We ran PET-MAD-S 1.6 (machine-learned potential) on Pb2Ge2SeSTe2 [Pm] (remark: doubtful: the cells may differ in a second way, such as a distortion that only some of them made, so their differences needn't come from the stated change; without LO-TO splitting) and found that its highest optical phonon frequency at Γ is 241 cm-1. We ran HSE06 on nickel monosilicide [Pmmn, No. 59] (remark: without LO-TO splitting) and found that its highest optical phonon frequency at Γ is 420 cm-1. As measured, NiSi (Pnma) has a highest zone-centre phonon of 398 cm⁻¹ (film, Raman scattering at room temperature). When Y3HfN4 [Cmmm, No. 65] is calculated with PET-OMat-S (machine-learned potential) (remark: without LO-TO splitting), the highest optical phonon frequency at Γ is 574 cm-1. When In2Ga3As2Sb3 [R3m] (-0.5% biaxial strain in the (10-10) plane) is calculated with r2SCAN (remark: without LO-TO splitting), the highest optical phonon frequency at Γ is 252 cm-1. When SrInGeH [P3m1, No. 156] is calculated with HSE06 (remark: without LO-TO splitting), the highest optical phonon frequency at Γ is 1080 cm-1. When VCu [Pm-3m, No. 221] is calculated with PET-OMat-S (machine-learned potential) (remark: without LO-TO splitting), the highest optical phonon frequency at Γ is 206 cm-1. When LaHBr2 [P63/mmc, No. 194] is calculated with r²SCAN+D3(BJ) (remark: without LO-TO splitting), the highest optical phonon frequency at Γ is 1011 cm-1. When BaHfSe3 [R-3c, No. 167] is calculated with MACE-MPA-0 (machine-learned potential) (remark: without LO-TO splitting), the highest optical phonon frequency at Γ is 234 cm-1. When TiAs [P-6m2] (-3% biaxial strain in the (0001) plane, other dimensions held) is calculated with MACE-MPA-0 (machine-learned potential) (remark: without LO-TO splitting), the highest optical phonon frequency at Γ is 272 cm-1. We ran r2SCAN on Cs2SICl3Br2 [Fmm2] (remark: without LO-TO splitting) and found that its highest optical phonon frequency at Γ is 311 cm-1. We ran PET-OMAD-S (machine-learned potential) on BaRuIrAs2 [I-4m2, No. 119] (remark: without LO-TO splitting) and found that its highest optical phonon frequency at Γ is 262 cm-1. When TiMo2Se6 [P3m1, No. 156] is calculated with r²SCAN+D3(BJ) (remark: without LO-TO splitting), the highest optical phonon frequency at Γ is 348 cm-1. When CsFeF6 [R-3m, No. 166] is calculated with HSE06 (remark: without LO-TO splitting), the highest optical phonon frequency at Γ is 686 cm-1. We ran PET-OMat-S (machine-learned potential) on KHClI [Pm] (remark: without LO-TO splitting) and found that its highest optical phonon frequency at Γ is 1980 cm-1. We ran LDA+U on YAgO2 [P63/mmc] (remark: without LO-TO splitting) and found that its highest optical phonon frequency at Γ is 678 cm-1. When Cu2GaAlSe4 [I-4] (on the lattice of Cu2GaAlS4) is calculated with PBEsol (remark: without LO-TO splitting), the highest optical phonon frequency at Γ is 429 cm-1.